First-principles data

HSE predicts that a neutral Si vacancy (site 4 of 6) in GeSi6C6Sn [Cm] (42-atom cell, from the pure elements) (remark: doubtful: it includes the strain energy of another functional's geometry) has an E$_{form}$ of 6.5 eV. SevenNet-0 (machine-learned potential) predicts that tetragonal AgMgRbTe$_2$ [I$\bar{4}$m2] has a Hill shear modulus of 5.44 GPa, a Young's modulus E in the Hill approximation of 14.16 GPa, a c$_{11}$ of 32.13 GPa, a c$_{12}$ of 7.87 GPa, a c$_{13}$ of 6.06 GPa and a c$_{33}$ of 13.11 GPa. HSE predicts that a W substitutional on vanadium in tetragonal LaO$_4$V (site fraction 1/6) has a calculated widest gap in the density of states around E$_F$ of 4.403 eV and a calculated energy separation between the highest filled and lowest empty states of 0.000 eV. Measurements on undoped LaO4V (monoclinic monazite, P21/c) find a band gap of 3.5 eV (powder). LDA gives the monoclinic ordered Rb$_{0.2}$K$_{0.8}$F (110) surface [C2/m] (film 10.8 angstroms in thickness) an IP of 5.6 eV. HSE12 gives a sheet of Mg2SeI2 [R-3m] (3 layers) a conduction band minimum below the vacuum level of 3.2 eV. rev-vdW-DF2 gives a neutral Sc vacancy (6-fold site) in Sc2CoSi2 [C2/m] (30-atom cell, from the pure elements) (remark: doubtful: it includes the strain energy of another functional's geometry) an E$_{form}$ of 3.3 eV. MS-PBEl gives a vanadium substitutional on Ti (site 2 of 2) in monoclinic Bi$_2$O$_{11}$Ti$_4$ [C2/m] (site fraction 1/8) a calculated widest gap in the density of states around E$_F$ of 1.519 eV and a calculated energy separation between the highest filled and lowest empty states of 1.058 eV. Experimentally, undoped Bi2O11Ti4 (monoclinic, C2/c) has an optical gap of 3.24 eV (powder, UV-Vis diffuse reflectance). optPBE-vdW predicts that the cubic MoNb (110) surface [Fd$\bar{3}$m] (film 9.0 angstroms in thickness) has a WF of 4.5 eV. r2SCAN+SOC gives a neutral Zr vacancy (12-fold site) in Zr8N2O [C2/m] (33-atom cell) a density of electronic states g(E) within roughly 0.4 eV on either side of the Fermi level of 0.616 states/eV per atom. HSE predicts that the monoclinic Ca$_2$Cr$_3$O$_8$ (110) surface [C2/m] (film 15.3 angstroms in thickness) (remark: doubtful: the cells may be in different spin or electronic states, so their differences needn't come from the stated change) has a conduction band minimum below the vacuum level of 4.3 eV. r²SCAN gives a neutral Ir-on-Ga antisite in tetragonal GaIrZr$_4$ [P4/mcc] (24 atoms per supercell, pure elements as reference) an E$_{form}$ of -0.5 eV. PET-OMat-S (machine-learned potential) gives the (001) surface of LiBeN [P21/c] (9.4 Å film) an E$_{surf}$ of 2.4 J m⁻². HSE predicts that the (001) surface of NbRhNi2 [Pmmn] (9.2 Å film) (remark: doubtful: it includes the strain energy of another functional's geometry) has an E$_{surf}$ of 2.8 J m⁻². HSE gives orthorhombic IrRuSnTi [Imm2] a calculated band gap E$_g$ of 0.0 eV. SOGGA gives tetragonal Mo$_2$NbNi$_2$Ti$_7$ [I4mm] a density of electronic states g(E) within roughly 0.4 eV on either side of the Fermi level of 1.254 states/eV per atom and an excess enthalpy over a mechanical mixture of P4/mmm Ti$_4$MoNi and P4/mmm Nb$_4$MoNi of 6.012 meV per atom. HLE16 predicts that a Bi substitutional on Ge in orthorhombic CuGeO$_3$ (12.5% Bi doping) (remark: not the ground state; doubtful: the moment doesn't fit the electron count, so bands are partly filled on this k-mesh) has a total spin magnetic moment of the cell of 1.646 μB and a highest spin moment of any atom of 0.152 μB. GGA-PBEsol predicts that a neutral P vacancy (site 1 of 3) in In2PSb [P3m1] (36-atom cell) has an average outward displacement of the defect's nearest neighbors of -0.376 Å and a largest atomic shift in the host crystal of 1.398 Å. r²SCAN predicts that Ti2Cu2Al11Ga [C2/m] (middle pair) has a density of electronic states g(E) within roughly 0.4 eV on either side of the Fermi level of 0.324 states/eV per atom. r²SCAN gives an I substitutional on Te in monoclinic CdCu$_2$GeS$_2$Te$_2$ [C2] (site fraction 1/8) a lattice parameter a of 12.59 Å, a unit cell dimension b of 5.856 Å, a lattice constant c of 5.849 Å, an average distance from the impurity site to the 4 nearest atoms of 2.856 Å and an atomic volume change ΔΩ/Ω$_0$ of 1.471 %. GGA-PBEsol predicts that the tetragonal Ag$_2$In$_2$Sn (101) surface [P4/mbm] (film 7.6 angstroms in thickness) (remark: doubtful) has a density of electronic states g(E) within roughly 0.2 eV on either side of the Fermi level of 0.382 states/eV per atom. HSE predicts that a B substitutional on C in cubic C$_4$HgN$_4$Rb$_2$ [Fd$\bar{3}$m] (site fraction 1/16) has a calculated widest gap in the density of states around E$_F$ of 4.238 eV, a calculated energy separation between the highest filled and lowest empty states of 1.899 eV, a total spin magnetic moment of the cell of 1 μB and a highest spin moment of any atom of 0.130 μB. MACE-MPA-0 (machine-learned potential) predicts that Ga at a substitutional site (site 4 of 4) in cubic Mn [I$\bar{4}$3m] (site fraction 1/29) has a substitutional energy of -0.1 eV. HSE06+D3(BJ) gives a neutral Se vacancy (site 3 of 7) in monoclinic SSe$_7$TaW$_3$ [Cm] (24-site supercell) a density of electronic states g(E) within roughly 0.4 eV on either side of the Fermi level of 0.070 states/eV per atom. HSE gives a Br substitutional on S (site 3 of 3) in hexagonal AlLa$_3$S$_7$Ti [P6$_3$] (site fraction 1/14) (remark: doubtful: the cells may be in different spin or electronic states, so their differences needn't come from the stated change) a density of electronic states g(E) within roughly 0.4 eV on either side of the Fermi level of 0.024 states/eV per atom.